First-principles data

1. orthorhombic CAuClSe [Cmcm, No. 63]: r2SCAN+D3(BJ) calculated band gap 1.91 eV
2. triclinic C₄H₆N₄O₃S₂ [P1̄, No. 2]: HSE06+D3(BJ) formation energy -0.33 eV per atom
3. monoclinic Zn₂HgBeS₃Se [Cm, No. 8]: DFT-PBEsol (remark: without LO-TO splitting) highest zone-center phonon frequency 504 cm⁻¹
4. monoclinic BiSb₃S₂Se₂Te₂ [Pm, No. 6]: HSE06+D3 shortest distance from Se to its first shell of neighbours 2.933 Å, longest distance from Se to its first shell of neighbours 3.086 Å
5. orthorhombic ordered EuMg₀.₅Zn₀.₅Al₃ [C222, No. 21], +1.5% biaxial strain in the (100) plane: DFT-PBEsol spin polarisation near the Fermi level 70.74 %, largest spin moment on one atom 6.801 μB, energy relative to the unstrained cell 3.877 meV/atom, mean in-plane stress, positive in tension 1.984 GPa
6. GeSbGaTe4, sheet: DFT-PBEsol formation energy -0.10 eV per atom
7. orthorhombic Sn₂Ag₂Sr [Pmmn, No. 59]: DFT-HSE06 volume 25.8 Å³ per atom [expt.: Sn2Ag2Sr (I4/mmm): volume = 25.58 Å³/atom (diffraction)]
8. Cr4ZrSe8 [P-3m1], +1.5% biaxial strain in the (0001) plane: DFT-r2SCAN density of states within about 0.4 eV of the Fermi level 0.298 states/eV per atom, spin polarisation near the Fermi level 57.12 %, largest spin moment on one atom 2.830 μB
9. VMn3Se6 [R-3], +1.6% biaxial strain in the (0001) plane, other dimensions held: DFT-r2SCAN calculated band gap 0.00 eV
10. orthorhombic RuGeO₄ [Cmmm, No. 65]: BEEF-vdW shear modulus (Hill average) 102.7 GPa, Young's modulus (Hill average) 264.5 GPa, Poisson's ratio (Hill average) 0.287, longitudinal speed of sound in a polycrystal 7.400 km/s, transverse speed of sound in a polycrystal 4.042 km/s, elastic Debye temperature 613.6 K
11. orthorhombic carbon ditelluride [Pbcn, No. 60], at 0.5 GPa: r2SCAN+D3(BJ) (remark: doubtful) mean electron effective mass 0.60 electron masses
12. rhombohedral ordered Ca₃Mo₀.₅W₁.₅O₉ [R3, No. 146]: MS0 (remark: doubtful: it includes the strain energy of another functional's geometry) formation energy -2.78 eV per atom